[DFT-HSE06] monoclinic HfO2 (space group P21/c), C on O's site next to Mg on Hf's site: (+2/+1) charge transition level above the VBM = 3.45 eV, (+2/+1) charge transition level below the CBM = 2.24 eV, (+1/0) charge transition level above the VBM = 3.53 eV, (+1/0) charge transition level below the CBM = 2.16 eV, (0/-2) charge transition level above the VBM = 3.72 eV, (0/-2) charge transition level below the CBM = 1.97 eV
[DFT-r2SCAN] La2SnO2S3(011) surface (space group Pnma, No. 62), La termination above S: direction-averaged surface stress (tensile positive) = -0.1 N/m
[r2SCAN+rVV10 with HSE06 band edges] Hf2TiS6 (space group C2/m, No. 12), Hf-site vanadium: (+1/0) charge transition level above the VBM = 0.39 eV, (+1/0) charge transition level below the CBM = 0.92 eV, (0/-1) charge transition level above the VBM = 0.56 eV, (0/-1) charge transition level below the CBM = 0.75 eV
[r2SCAN with HSE06 band edges] calcium tin oxide (space group Pnma, No. 62), Sn-site vacancy: (-3/-4) charge transition level above the VBM = 2.51 eV, (-3/-4) charge transition level below the CBM = 1.68 eV
[DFT-r2SCAN] Sr3Al4O9 (space group P-1), (001) surface, ending in Al over 3 O: calculated surface electronic gap = 3.62 eV
[r2SCAN+rVV10 with HSE06 band edges] MgBeSn2As4 (space group I-4), Sb on Sn's site, site 2b at 0 0 0.5: ZPL for capture of a valence-band hole (initial charge state 0) = 1.11 eV, Franck–Condon relaxation energy on hole trapping by the 0 charge state = 0.17 eV, mean phonon energy ħω for hole capture at q = 0 = 26 meV, HR factor S, lower limit (h⁺ capture, charge state 0) = 6.6, classical barrier for nonradiative hole capture in charge state 0 = 1.29 eV, vertical emission energy for radiative hole capture by the 0 state = 0.94 eV
[DFT-HSE06] beta-BiFeO3 (space group Pnma), (110) surface, ending in Bi over half a plane of O, O and O, from the bulk band edges: ionisation energy = 5.98 eV
[r2SCAN+rVV10] Pt2IrTe6 (space group P-31m): layer strain upon isolation from the bulk = -3.1 %, interlayer distance in the bulk crystal = 5.30 Å, nearest atom-pair distance across the interlayer gap = 3.46 Å
[r2SCAN with HSE06 band edges] calcium magnesium nitride (space group P-3m1, No. 164), Ca-site La (remark: further charges may be stable): unpaired-spin count for q = +1 = 0.00, unpaired-spin count for q = 0 = 1
[r2SCAN with HSE06 band edges] Na4AgF5 (space group Immm, No. 71), F-site S, crystallographic site 2d, (x, y, z) = (0.5, 0, 0.5) (remark: further charges may be stable): luminescence band width at 300 K for capture of an electron by the defect with charge 0 = 0.59 eV
[DFT-r2SCAN] Ca4ZnO5 (space group I4, No. 79), neutral O-site vacancy, under O-rich growth conditions, 2a site at x = 0, y = 0, z = 0.04: unrelaxed E_form = 6.02 eV, ΔM_net = 0.0 Bohr magnetons
[r2SCAN+U] Ni1.167Zn1.833V2O8 (space group Cmce, No. 64), random solid solution: average magnitude of the local Ni spin moment (atomic spheres) = 1.68 Bohr magnetons
[DFT-r2SCAN] CuMnFeS4(100) surface (space group P4122, No. 91), a half layer of S termination above a half layer of Mn, a half layer of S and Cu2MnFeS4: surface energy σ = 0.80 J/m²
[r2SCAN with HSE06 band edges] Ba2B4Se13 (space group P21/c, No. 14), Se-site Br, atomic position 4e: 0.46, 0.23, 0.94: zero-phonon line for electron capture in charge state 0 = 1.34 eV, Franck–Condon shift for electron capture at charge 0 = 0.80 eV, mean phonon energy Eph for capture of an electron by the 0 charge state = 24 meV, classical electron capture barrier ΔEb (initial charge 0) = 0.09 eV, emission maximum assuming radiative electron capture by a center of charge 0 = 0.55 eV, luminescence band width at 300 K for capture of an electron by the defect with charge 0 = 0.49 eV
[DFT-r2SCAN] Yb2MgS4 thiospinel(110) surface, a half layer of YbS2 termination above YbMgS2: calculated surface electronic gap = 0.00 eV
[DFT-HSE06] CaFe2O4-type BaLa2O4, O-site N, on the 4c site with fractional coordinates (0.29, 0.25, 0.82): (+3/+2) charge transition level above the VBM = 1.32 eV, (+3/+2) charge transition level below the CBM = 3.22 eV, (0/-1) charge transition level above the VBM = 2.15 eV, (0/-1) charge transition level below the CBM = 2.40 eV
[DFT-r2SCAN] double perovskite Ca2FeReO6: Fe local moment = 3.73 Bohr magnetons, Re local moment = -0.70 Bohr magnetons [measured: ordered moment = 4.2 μB (monoclinic double perovskite, low-temperature phase 2, for Fe, 2 K, neutron powder diffraction), ordered moment = -0.81 μB (monoclinic double perovskite, low-temperature phase 1, for Re, 2 K, neutron powder diffraction)]
[DFT-r2SCAN] BaRhN (space group P42/mmc), (101) surface, ending in Ba over RhN2: E_vac − EF = 2.22 eV
[r2SCAN+rVV10 with HSE06 band edges] lithium hexachloroniobate (space group R-3, No. 148), Nb on the Li site (remark: further charges may be stable; The perfect crystal gains by a distortion that a defect or a carrier set off in another calculation, so it is probably unstable at 0 K, and these numbers are for the undistorted form): unpaired-spin count for q = +4 = 0.00, unpaired-spin count for q = +3 = 1, unpaired-spin count for q = +2 = 2
[DFT-r2SCAN] SnV2O6 (space group P-31m), (0001) surface, ending in 3 O over 2 V and, on the other side, ending in Sn over 3 O: mean surface energy γ = 0.74 J/m², mean surface stress (fxx + fyy)/2 (tension positive) = -1.0 N/m
[DFT-r2SCAN] zinc-blende GaSb (space group F-43m), Be on Ga's site next to Si on Sb's site: binding energy Eb (energy cost of separating the pair) for (Be_{Ga}-Si_{Sb})′′ formed from Be_{Ga}′ + Si_{Sb}′ = -0.49 eV
[DFT-HSE06] monoclinic rubidium tantalate, Ta-site Mo, crystallographic site 4i, (x, y, z) = (0.26, 0, 0.7): (+1/0) charge transition level above the VBM = 2.98 eV, (+1/0) charge transition level below the CBM = 2.15 eV, (0/-1) charge transition level above the VBM = 4.14 eV, (0/-1) charge transition level below the CBM = 0.99 eV
[DFT-HSE06] ZnBe2S3 (space group Fdd2, No. 43), H interstitial defect: (+1/-1) charge transition level above the VBM = 2.29 eV, (+1/-1) charge transition level below the CBM = 1.81 eV
[r2SCAN+rVV10] Sr2GaAsSe5(010) surface (space group Cmc21, No. 36), a half layer of Se termination above Se, from the bulk band edges: E_vac − E_CBM = 4.47 eV
[r2SCAN+rVV10] Ag2InGaTe2Se2(11-1) surface (space group C2, No. 5), Te termination above In, from the bulk band edges: E_vac − E_CBM = 4.75 eV
[DFT-r2SCAN] SrNb8O14 (space group Pbam, No. 55), neutral Sr-site vacancy, strontium-rich environment: unrelaxed E_form = 6.36 eV, ΔM_net = 2 Bohr magnetons
[DFT-r2SCAN] Sc6MgIn(101) surface (space group P4/mmm, No. 123), a half layer of ScMg termination above 2 Sc: mean surface energy γ = 1.35 J/m², mean surface stress (fxx + fyy)/2 (tension positive) = 1.2 N/m
[DFT-HSE06] 4H-carborundum (space group P63mc, No. 186), Si-site Al complexed with Si-site Sc: spin magnetic moment in the -1 charge state = 1 Bohr magnetons, spin magnetic moment in the -2 charge state = 0 Bohr magnetons
[DFT-r2SCAN] Cu2MgO4 (space group I41/a, No. 88), neutral Mg-site vacancy, magnesium-rich environment: unrelaxed E_form = 10.11 eV, ΔM_net = 2 Bohr magnetons
[r2SCAN with HSE06 band edges] trilithium heptaphosphide (space group P212121, No. 19), P-site O, crystallographic site 4a located at 0.03, 0.93, 0.23: zero-phonon line for electron capture in charge state 0 = 1.54 eV, Franck–Condon shift for electron capture at charge 0 = 0.55 eV, mean phonon energy Eph for capture of an electron by the 0 charge state = 30 meV, lower bound on the electron–phonon coupling strength (Huang–Rhys S) for electron capture at defect charge 0 = 18.5, classical electron capture barrier ΔEb (initial charge 0) = 0.45 eV, emission maximum assuming radiative electron capture by a center of charge 0 = 0.99 eV
[DFT-r2SCAN] ordered Mg0.2Zn0.8Se(10-10) surface (space group P3m1, No. 156), Mg2Zn3Se5 termination above Zn5Se5, from the bulk band edges: E_vac − E_CBM = 3.85 eV
[DFT-r2SCAN] LaAu3In4(100) surface (space group P4/mmm, No. 123), a half layer of Au2In2 termination above LaAuIn2: E_vac − EF = 4.20 eV